Calculated properties

As measured, unstrained TiO2 (Pbca) has a volume of 10.72 Å³/atom (diffraction). MACE-MPA-0+D3(BJ) (machine-learned potential) predicts that brookite titanium dioxide (+0.8% biaxial strain parallel to (010)) has an atomic volume of 11 Å^3/atom.
HSE06@PBE gives the lithium aluminum tungsten oxide LiAlW2O8 (P2, monoclinic) (-2.25% biaxial strain parallel to (100)) a calculated electronic band gap of 4.9 eV.
PBE+U gives pre-perovskite PbTiO3 (I4/m) (+2.25% biaxial strain in the (001) plane) an elastic strain energy of 3.231 meV atom⁻¹ and an average in-plane stress (tensile positive) of 1.636 GPa.
PET-MAD-S 1.6 (machine-learned potential) predicts that rubidium graphite (P6/mmm, hexagonal) has a lowest Γ-point phonon frequency excluding acoustic modes (imaginary reported as negative) of 59.03 cm-1.
PW91 predicts that L12 TaCo3 (Pm-3m, cubic) has a near-Fermi-level density of states (DOS, window half-width ≈ 0.2 eV) of 0.905 states/eV per atom and a Fermi velocity averaged over the Fermi surface of 2.661 10⁵ m/s.
GGA-PBEsol predicts that a nanosheet of hafnium nitride bromide has an IP of 6.1 eV.
rev-vdW-DF2 predicts that TiPtS2Se2 (P2/m) (remark: doubtful: the gap is so narrow that the bands may be inverted) has an electron effective mass m* of 0.32 m₀.
When unstrained Li (Fm-3m) is measured, the volume is 21.35 Å³/atom (diffraction). MS2 gives Li (Fm-3m) (+1% biaxial strain in the (111) plane) an atomic volume of 20 Å^3/atom.
r²SCAN gives the barium tin titanium oxide Ba2SnTiO6 (Fm-3m, cubic) an atomic volume of 13 Å^3/atom.
LDA predicts that WMoIrAg (Pmm2) has a near-Fermi-level density of states (DOS, window half-width ≈ 0.2 eV) of 0.671 states/eV per atom and a Fermi velocity averaged over the Fermi surface of 4.027 10⁵ m/s.
In experiments on BP (F-43m), the smallest direct gap is 4.25 eV (film, photo- and electroreflectance). r²SCAN gives wurtzite BP (P63mc) a calculated direct gap E_g,dir of 2.902 eV.
When ZrO2 (tetragonal, P42/nmc) at ambient pressure is measured, the highest zone-centre phonon is 648 cm⁻¹ (powder, Raman spectroscopy). rigid-ion Morse (force field) predicts that tetragonal zirconia (external pressure of 5 GPa) (remark: doubtful: this method may have relaxed the cell to another structure than the given one; without LO-TO splitting) has a top zone-centre optical mode of 732 cm-1.
r²SCAN gives the lithium strontium vanadium oxide LiSr5V4O15 (R-3m, rhombohedral) a net spin moment of 0.0 Bohr magnetons per atom.
SevenNet-l3i5+D3(BJ) (machine-learned potential) predicts that KNaHI (P4mm, tetragonal) has a Voigt–Reuss–Hill shear modulus of 5.24 GPa, a VRH Young's modulus of 13.90 GPa, a second-order elastic constant C11 of 32.54 GPa, a second-order elastic constant C12 of 8.58 GPa, a second-order elastic constant C13 of 5.10 GPa and a second-order elastic constant C33 of 21.08 GPa.
GGA-PBE predicts that the titanium niobium vanadium oxide Ti2NbVO8 (Pmmm, orthorhombic) has a net spin moment of 0.1 Bohr magnetons per atom.
PET-OMat-S (machine-learned potential) predicts that intermetallic CaYb (Pmmn, orthorhombic) (remark: doubtful: it relaxed to a cell whose proportions differ from the given one's by over 8%) has a lowest Γ-point phonon frequency excluding acoustic modes (imaginary reported as negative) of 30.48 cm-1.
GGA-PBE predicts that intermetallic Ni3Pd3Sn2 (Pm, monoclinic) has a Pd-site bond length averaged over the 12 nearest neighbours of 2.770 Å.
PET-OMat-S (machine-learned potential) gives Zn2SSe (P3m1) (+1.5% uniaxial strain along [11-20]) a lowest Γ-point phonon frequency excluding acoustic modes (imaginary reported as negative) of 61.81 cm-1.
Experiment gives RuAl (Pm-3m) a shear modulus of 106 GPa (polycrystal, experimental column of Table 8) and a Young's modulus of 267 GPa. LDA gives B2 ruthenium aluminide (Pm-3m, cubic) a near-Fermi-level density of states (DOS, window half-width ≈ 0.2 eV) of 0.752 states/eV per atom, a Voigt–Reuss–Hill shear modulus of 119.9 GPa, a VRH Young's modulus of 306.9 GPa, a second-order elastic constant C11 of 359.4 GPa, a second-order elastic constant C12 of 168.5 GPa and a second-order elastic constant C44 of 139.7 GPa.
When YAlO3 (orthorhombic, Pnma) is measured, the density is 5.35 g/cm³ (single crystal, undoped). GGA-PBEsol gives cubic perovskite YAlO3 (Pm-3m) a mass density of 5.469 g/cc, a mean distance to the closest neighbouring atom of 1.991 Å, a unit-cell parameter a of 3.678 Å and an Y-site bond length averaged over the 12 nearest neighbours of 2.601 Å.
HSE03 predicts that KBSi2O6 (P2_12_12_1, orthorhombic) (external pressure of 1.5 GPa) has a calculated electronic band gap of 7.2 eV.
r²SCAN predicts that 2H-ScCuO2 (remark: without LO-TO splitting) has a top zone-centre optical mode of 746 cm-1.
SevenNet-0 (machine-learned potential) gives intermetallic SrCuPt (Imma, orthorhombic) an E_form of -0.5 eV atom⁻¹.
PET-OMAD-S (machine-learned potential) predicts that intermetallic Ag2In (Pmm2, orthorhombic) (+1.2% biaxial strain parallel to (100)) has an atomic volume of 19 Å^3/atom.